First-principles data

Q: What does PET-MAD-S 1.6 (machine-learned potential) give for Mo2N3W [Cmc21]?
A: The volume is 10.0 Å^3/atom.

Q: What does r2SCAN give for Si4TiZr [F222] (ε_biax = -0.8% in the (010) plane)?
A: The volume is 15.1 Å^3/atom.

Task: estimate the PET-OMAD-S (machine-learned potential) result for Al3GaSb4 [Pmm2].
Answer: volume 27.8 Å^3/atom

Task: estimate the PW91 result for potassium metaarsenite [Pbcm] (ε_biax = -1% in the (100) plane).
Answer: volume 19.2 Å^3/atom
Experimentally, unstrained KAsO2 (Pbcm) has a volume of 18.03 Å³/atom (diffraction).